At the PBE0 level, Hf-site Si adjacent to Zr-site La (Si_{Hf}–La_{Zr}) in ordered Hf0.5Zr0.5O2 (Pc) (chemically ordered alloy) (remark: the host may rearrange around La_Zr–Si_Hf(+1)) shows an E_bind for La_{Zr}^0 + Si_{Hf}^+1 ⇌ (La_{Zr}-Si_{Hf})^+1 (isolated defects minus complex) of 0.90 eV.
According to r2SCAN with HSE06 band edges, La-site Mg (Mg_{La}) in orthorhombic lanthanum indate (Pnma) has a number of unpaired electrons per defect of charge +1 of 0.00, a number of unpaired electrons per defect of charge 0 of 1 and a number of unpaired electrons per defect of charge -1 of 0.00.
According to r2SCAN, the (10-10) face of ordered Mg0.5Zn0.5O (P3m1) (outermost layer ZnO, subsurface MgO, from the bulk band edges) has a valence band maximum below the vacuum level of 6.6 eV.
According to r2SCAN, the (110) surface of Co23B6 (Fm-3m) (ending in Co9B2 over Co) has a vacuum work function of 4.6 eV.
According to HSE06, the (100) face of Zr2LaF11 (Ibam) (outermost layer 2 F, subsurface ZrF, from the bulk band edges) has a valence band maximum below the vacuum level of 11.5 eV.
According to r2SCAN, CuB2S4O16 (P-1) has a V/N of 12 Å^3/atom. As measured, it has a volume of 12.33 Å³/atom (diffraction).
At the r2SCAN level, the (132) face of ZnCd2S3 (Imm2) (outermost layer S, subsurface Cd2ZnS, from the bulk band edges) shows an EA of 4.4 eV.
According to r2SCAN with HSE06 band edges, a Se vacancy defect (Vac_{Se}) in olivine-type Mg2SiSe4 (8d site (0.17, 0.52, 0.25), growth conditions most favorable to the defect) (remark: further charges may be stable) has a ΔE_f(q = +2) with the Fermi energy at the VBM of -0.12 eV, a ΔE_f(q = +1) with the Fermi energy at the VBM of 0.82 eV and a ΔE_f(q = 0) with the Fermi energy at the VBM of 2.02 eV.
At the r2SCAN level, SnPtRb6 (Amm2) shows a distance between the nearest platinum and tin atoms of 2.59 Å, a distance between the nearest rubidium and platinum atoms of 3.38 Å, a distance between the nearest rubidium and tin atoms of 3.78 Å and a NN Rb–Rb separation of 3.99 Å.
According to r2SCAN+rVV10, the (01-15) face of Sn2AgTeS3 (R-3m) (outermost layer a half layer of Sn, subsurface 2 S, from the bulk band edges) has an EA of 5.3 eV.
At the r2SCAN+rVV10 level, the (111) face of UP2S7 (Fddd) (outermost layer a half layer of S, subsurface a half layer of S and S) shows a sphere-integrated magnetic moment of the topmost uranium atoms of 1.89 Bohr magnetons.
According to r2SCAN, the (001) face of CaNi2O5 (Pmmn) (outermost layer 2 O, subsurface Ca and O, from the bulk band edges) has an EA of 5.9 eV.
According to r2SCAN+rVV10, the (001) face of In2CuAgSe4 (I-42m) (outermost layer a half layer of AgCu, subsurface 2 Se) has an average surface formation energy of 0.53 J/m^2 and an average isotropic surface stress (positive = tensile) of 0.2 N/m.
According to r2SCAN, the (010) face of GaCuTeS (Cc) (outermost layer Cu, subsurface TeS, from the bulk band edges) has a valence band maximum below the vacuum level of 5.0 eV.
At the r2SCAN level, the (101) surface of CeRhAs (Pnma) (ending in As over Rh) shows a vacuum work function of 3.9 eV.
According to HSE06, the (001) face of ordered Cd0.25Zn0.75Se (P-4m2) (outermost layer a half layer of Zn, subsurface Se, Zn, Se and Cd, from the bulk band edges) has a valence band maximum below the vacuum level of 6.0 eV.